monoclinic ZnHgSeS (Cc), +2.4% uniaxial strain along [010], other dimensions held; hybrid DFT (HSE06) (remark: without LO-TO splitting); highest Γ-point phonon frequency: 288 1/cm
tetragonal ZnLiAsO4 (I-4); DFT (r2SCAN) (remark: without LO-TO splitting); highest Γ-point phonon frequency: 817 1/cm
tetragonal CdCa4Ba (P4/mmm), -1.5% biaxial strain in the (001) plane; PET-OMAD-S (machine-learned potential) (remark: without LO-TO splitting); highest Γ-point phonon frequency: 158 1/cm
rhombohedral InS (R-3m), -3% biaxial strain in the (0001) plane, other dimensions held; r²SCAN+D3(BJ) (remark: without LO-TO splitting); highest Γ-point phonon frequency: 319 1/cm; vs experiment: unstrained InS (Pnnm): highest zone-centre phonon = 317.6 cm⁻¹ (single crystal, 300 K, Raman scattering)
CaZn3W4O16 (P2); DFT (r2SCAN) (remark: without LO-TO splitting); highest Γ-point phonon frequency: 908 1/cm
tetragonal Al4GaRhSc (P4/mmm); PET-MAD-S 1.6 (machine-learned potential) (remark: without LO-TO splitting); highest Γ-point phonon frequency: 360 1/cm
tetragonal Hf2SrCa2O7 (I4/mmm); hybrid DFT (HSE06) (remark: without LO-TO splitting); highest Γ-point phonon frequency: 766 1/cm
cubic Zn2AuTi (Fm-3m); MACE-MPA-0 (machine-learned potential) (remark: without LO-TO splitting); highest Γ-point phonon frequency: 198 1/cm